DFT results

## ScSn3 (P6_3/mmc, #194), neutral Sc-on-Sn antisite defect (Sc_Sn), 24-atom simulation cell
DFT-PBEsol results
D(E) averaged from about 0.4 eV below to about 0.4 eV above E_F: 0.599 states/eV per atom

## rutile CrO2 (P4_2/mnm, #136)
PET-OMat-S (machine-learned potential) results
volume: 10.0 A^3/atom
lab value: volume = 9.50 Å³/atom (diffraction)

## HfZrO4(100) slab (Pmmn, #59), film 7.1 angstroms in thickness
DFT-r2SCAN results
ionization energy: 6.09 eV

## β-Sn3N4
DFT-PBEsol results
a: 8.831 Å
cell parameter along the c axis: 3.434 Å
density ρ: 5.902 g/cc
average distance from each atom to its closest neighbor: 2.029 Å
smallest interatomic separation: 2.024 Å
lab value: Sn3N4 (γ, spinel, Fd-3m): density = 7.42 g/cm³

## CdAgPO4 (Cmcm)
RPBE results
remark: doubtful: it includes the strain energy of another functional's geometry
ΔH_f: -1.29 eV per atom

## LiOsO3(11-20) slab (R-3c, #167), film 7.6 angstroms in thickness
DFT-PBE results
work function φ: 5.31 eV

## epsilon-GaSe, substitutional Si on the Ga site (Si_Ga) (site 1 of 2), 1 in every 16 substituted
r²SCAN+D3(BJ) results
remark: doubtful: the moment doesn't fit the electron count, so bands are partly filled on this k-mesh
total spin magnetic moment of the cell: 0.771 μB
max. atomic spin moment m_s: 0.067 μB

## Ga2Al2SbAs3 (R3m, #160)
DFT-PBEsol results
m_h* (harmonic average over directions): 0.092 mₑ
GaAlSb2–GaAlAs2 mixing energy (R3m endmembers as reference): 26.45 meV atom⁻¹

## CdZn2SSe2(010) slab (Cm, #8), film 8.1 angstroms in thickness
DFT-PBEsol results
remark: doubtful: it includes the strain energy of another functional's geometry
surface formation energy: 0.37 J/m^2

## Mo3Se4 (R-3m, #166), 2D sheet, 2 layers thick
PBE+D3(BJ) results
cleavage energy: 0.61 J/m^2

## In5GaP6 (P31m), (10-10) surface, 12.5 Å film
HSE06@PBE results
calculated VBM–CBM gap: 1.80 eV

## ThBi2(100) slab (P4/nmm, #129), film 6.8 angstroms in thickness
DFT-PBEsol results
work function φ: 3.93 eV